Computed values

Ba2CuWO6 [#225] by DFT (PBEsol) => lattice constant a 8.084 Å, density 7.769 g/cm³, mean distance to the nearest neighbour 2.136 Å, shortest distance from W to its first shell of neighbours 1.933 Å, longest distance from W to its first shell of neighbours 1.933 Å
VCoAg [#44], +3% biaxial strain in the (001) plane by DFT (PBE) (remark: doubtful) => lattice constant a 3.055 Å, lattice constant b 3.211 Å, lattice constant c 8.735 Å, density 8.440 g/cm³, mean distance to the nearest neighbour 2.512 Å, shortest distance from Co to its first shell of neighbours 2.433 Å
HgZn2S3 [#156], +0.5% biaxial strain in the (0001) plane by r2SCAN meta-GGA => lattice constant a 3.928 Å, lattice constant c 19.52 Å, density 5.443 g/cm³, mean distance to the nearest neighbour 2.380 Å, shortest distance from S to its first shell of neighbours 2.320 Å, longest distance from S to its first shell of neighbours 2.532 Å
CaCuOS [#47] by DFT (PBE) => lattice constant a 3.689 Å, lattice constant b 4.069 Å, lattice constant c 4.470 Å, density 3.753 g/cm³, mean distance to the nearest neighbour 2.263 Å
PbGeO3 [Pm-3m] by DFT (PBEsol) => lattice constant a 3.841 Å, density 9.604 g/cm³, mean distance to the nearest neighbour 2.080 Å [measured: PbGeO3 (phase not stated): density 6.54 g/cm³ (single crystal)]
Ti2NBr [#187], -1% biaxial strain in the (0001) plane by DFT (PBEsol) => lattice constant a 3.035 Å, lattice constant c 6.490 Å, density 6.083 g/cm³, mean distance to the nearest neighbour 2.284 Å, shortest distance from Br to its first shell of neighbours 2.638 Å, longest distance from Br to its first shell of neighbours 2.638 Å
TiSi2O6 [#21], -1% biaxial strain in the (001) plane by DFT (PBE) => lattice constant a 5.127 Å, lattice constant b 9.397 Å, lattice constant c 5.928 Å, density 2.326 g/cm³, mean distance to the nearest neighbour 1.647 Å, shortest distance from Si to its first shell of neighbours 1.622 Å
GaSBr [#59] by PBE+D3(BJ) => lattice constant a 3.542 Å, lattice constant b 5.052 Å, lattice constant c 7.668 Å, density 4.397 g/cm³, mean distance to the nearest neighbour 2.455 Å, shortest distance from S to its first shell of neighbours 2.404 Å
EuNi2Au4 [C2/c] by PBE+U => lattice constant a 7.814 Å, lattice constant b 7.740 Å, lattice constant c 8.603 Å, β of the conventional cell 103.3 °
TaWC2 [#25], -1% biaxial strain in the (001) plane by r2SCAN meta-GGA => lattice constant a 2.828 Å, lattice constant b 2.949 Å, lattice constant c 5.195 Å, density 14.90 g/cm³, mean distance to the nearest neighbour 2.206 Å, shortest distance from C to its first shell of neighbours 2.188 Å
Nb5Ti3N8 [#10] by DFT (PBEsol) => lattice constant a 5.299 Å, lattice constant b 3.047 Å, lattice constant c 10.13 Å, density 7.434 g/cm³, mean distance to the nearest neighbour 2.129 Å, β of the conventional cell 100.4 °
K5Cl4I [#166], at 1 GPa by DFT (PBEsol) => lattice constant a 4.440 Å, lattice constant c 54.64 Å, density 2.479 g/cm³, mean distance to the nearest neighbour 3.120 Å, shortest distance from K to its first shell of neighbours 3.091 Å, longest distance from K to its first shell of neighbours 3.372 Å
CaCr3V4O12 [#2] by PBE+U => lattice constant a 6.463 Å, lattice constant b 6.509 Å, lattice constant c 6.520 Å
HfZr2WC4 [#8], +0.5% uniaxial strain along [001] by DFT (PBEsol) => lattice constant a 10.69 Å, lattice constant b 3.215 Å, lattice constant c 5.601 Å, density 10.39 g/cm³, mean distance to the nearest neighbour 2.241 Å, shortest distance from C to its first shell of neighbours 2.212 Å
fresnoite-type Na2VP2O8 by PBE+U => lattice constant a 8.352 Å, lattice constant c 5.023 Å
PbCaTi2O6 [#160], -1% biaxial strain in the (0001) plane by DFT (PBEsol) => lattice constant a 5.442 Å, lattice constant c 13.75 Å, density 6.199 g/cm³, mean distance to the nearest neighbour 1.986 Å, shortest distance from O to its first shell of neighbours 1.861 Å, longest distance from O to its first shell of neighbours 2.046 Å
GeZrN2 [R-3m] by DFT (PBE) => lattice constant a 3.274 Å, lattice constant c 16.93 Å, density 6.082 g/cm³, mean distance to the nearest neighbour 2.301 Å
Ni2GeSi [#31], -1% uniaxial strain along [010] by DFT (PBEsol) => lattice constant a 3.395 Å, lattice constant b 5.198 Å, lattice constant c 5.633 Å, density 7.286 g/cm³, mean distance to the nearest neighbour 2.291 Å, shortest distance from Ge to its first shell of neighbours 2.328 Å
Mo4S3Se5 [#156] by PBE+D3(BJ) => lattice constant a 3.228 Å, lattice constant c 24.97 Å, density 6.447 g/cm³, mean distance to the nearest neighbour 2.465 Å, shortest distance from Mo to its first shell of neighbours 2.408 Å, longest distance from Mo to its first shell of neighbours 2.527 Å
CsK2 [#194], -3% biaxial strain in the (0001) plane by DFT-LDA => lattice constant a 8.214 Å, lattice constant c 14.56 Å, density 1.648 g/cm³, mean distance to the nearest neighbour 4.366 Å, shortest distance from Cs to its first shell of neighbours 4.830 Å, longest distance from Cs to its first shell of neighbours 5.453 Å
KNaCl2 [#164], -0.75% biaxial strain in the (0001) plane by DFT (PBE) => lattice constant a 4.132 Å, lattice constant c 7.350 Å, density 2.032 g/cm³, mean distance to the nearest neighbour 2.956 Å, shortest distance from K to its first shell of neighbours 3.133 Å, longest distance from K to its first shell of neighbours 3.133 Å [measured: unstrained Na0.5K0.5Cl (alloy, Fm-3m): density 2.0538 g/cm³ (X-ray density from lattice constant)]
MgIrP2 [R3m] by DFT (PBE) => lattice constant a 3.869 Å, lattice constant c 19.44 Å, density 5.505 g/cm³, mean distance to the nearest neighbour 2.323 Å
NaMgBO3 [#15] by r2SCAN meta-GGA => lattice constant a 4.987 Å, lattice constant b 8.793 Å, lattice constant c 5.476 Å, density 2.987 g/cm³, mean distance to the nearest neighbour 1.678 Å, β of the conventional cell 100.7 ° [measured: a = 5.013, b = 8.801, c = 5.528 Å (295 K, powder X-ray diffraction, on the paper's own axes)]
scandium orthoaluminate [#155], -1% uniaxial strain along [0001] by DFT (PBEsol) => lattice constant a 5.081 Å, lattice constant c 13.43 Å, density 3.980 g/cm³, mean distance to the nearest neighbour 1.953 Å, shortest distance from O to its first shell of neighbours 1.910 Å, longest distance from O to its first shell of neighbours 2.010 Å [measured: unstrained ScAlO3 (perovskite, Pnma): density 4.28 g/cm³]